First-principles data

Compound  Symmetry  Case  Theory  Remark  Result  measured
monoclinic C12Cl8N4S2  C2/m  -  HSE06+D3(BJ)  -  calculated bandgap energy 1.03 eV  -
BaCu2TiS4  I222  -  SCAN  -  calculated bandgap energy 0.90 eV  -
chalcopyrite CdSiAs2  I-42d  -  LAK  -  calculated minimum direct band gap 1.161 eV  band gap = 1.55 eV (chalcopyrite, at Γ)
orthorhombic RuAl2  Pnma  -  PBEsol+DMFT  -  calculated bandgap energy 0.00 eV  RuAl2 (Fddd): band gap = 0.3 eV (polycrystal, 95% dense, Arrhenius fit of resistivity above 500 K)
tetragonal FeZrF6  P4/mmm  P4/mmm ordering, 33% unlike pairs  PBEsol  -  density of states within about 0.4 eV of the Fermi energy 0.401 states/eV per atom; spin polarisation near the Fermi level -78.06 %; maximum atom-resolved spin moment 3.621 Bohr magnetons; total-energy difference E − E(ordered Fm-3m) 143.4 meV per atom  -
orthorhombic C13H6F4O4S  P212121  -  rVV10  -  G_VRH 5.89 GPa; VRH-averaged elastic modulus E 15.59 GPa; isotropic Poisson ratio (VRH) 0.323  -
tetragonal MgCdY6Zn4  P4/mmm  -  r2SCAN  -  elastic stiffness constant C33 74.87 GPa; elastic stiffness constant C44 49.82 GPa; isotropic Poisson ratio (VRH) 0.266; longitudinal wave velocity of the polycrystalline aggregate 4.375 km s⁻¹; transverse sound velocity vt of the polycrystalline aggregate 2.472 km s⁻¹; Debye temperature from elastic wave velocities 283.6 K  -
orthorhombic TiPt3Cu2  Cmmm  -  r2SCAN+SOC  -  cell volume per atom 13.9 Å³/atom  -
trigonal Ga7AlTe3Se5  P3m1  under 2 GPa pressure  LDA  -  calculated minimum direct band gap 0.385 eV  -
Fe3Ir  P4/mmm  +2.4% biaxial strain in the (001) plane  r2SCAN  -  density of states within about 0.2 eV of the Fermi energy 0.430 states/eV per atom; average vF 4.335 10⁵ m/s; spin polarisation near the Fermi level -33.98 %; maximum atom-resolved spin moment 3.171 Bohr magnetons  -
orthorhombic Hf2MoCoIr2Si3  Amm2  -  r2SCAN  -  density of states within about 0.2 eV of the Fermi energy 0.301 states/eV per atom; spin polarisation near the Fermi level -32.27 %; maximum atom-resolved spin moment 1.076 Bohr magnetons  -
cotunnite-type stannous chloride  Pnma  P21/c starting geometry  vdW-DF-cx  -  heat of formation -1.44 eV atom⁻¹  formation enthalpy = -333 kJ/mol (298 K)
Nb7Cr  I4/mmm  -  PBEsol  -  cell volume per atom 16.7 Å³/atom  -
NiFe  R-3m  -  HISS  -  net magnetization 1.98 Bohr magnetons per atom  Fe0.5Ni0.5 (alloy, Fm-3m): saturation moment per atom = 1.69 μB (experimental value quoted from Swartzendruber et al.)
Ta3Pd  Cmmm  at 8 GPa  PBEsol  -  cell volume per atom 16.2 Å³/atom  -
trigonal Ba3MgRh2O8  P-3m1  -  r2SCAN  -  heat of formation -1.91 eV atom⁻¹  -
triclinic C6H16Cu2N2O12  P-1  under 1.5 GPa pressure  r2SCAN+D3(BJ)  -  min. optical phonon freq. at Γ (imag. as negative) 69.76 1/cm  -
monoclinic Ti3Si4Ge2  C2  -  PET-OMAD-S (machine-learned potential)  -  cell volume per atom 14.3 Å³/atom  -
TiNbCo5Pt  Pmm2  -  MS1  doubtful: the cells may be in different spin or electronic states, so their differences needn't come from the stated change  density of states within about 0.2 eV of the Fermi energy 0.573 states/eV per atom  -
hexagonal LuTiZr6  P-6m2  -  r2SCAN  -  cell volume per atom 23.2 Å³/atom  -
CoNi12Ag3  P4/mmm  -  PBEsol  -  net magnetization 0.52 Bohr magnetons per atom  -
triclinic C22H10Cl4N2  P-1  under 1.5 GPa pressure  r2SCAN+rVV10  -  cell volume per atom 10.9 Å³/atom  C22H10Cl4N2 (P-1) at ambient pressure: volume = 12.57 Å³/atom (174 K, diffraction)
tetragonal VMnFe  P4/nmm  -  MACE-MPA-0 (machine-learned potential)  -  G_VRH 85.27 GPa; VRH-averaged elastic modulus E 221.8 GPa; elastic stiffness constant C11 290.1 GPa; elastic stiffness constant C12 131.5 GPa; elastic stiffness constant C13 130.5 GPa; elastic stiffness constant C33 300.8 GPa  -
B-tantala  -  -  r2SCAN  -  effective mass of electrons 1.98 mₑ  -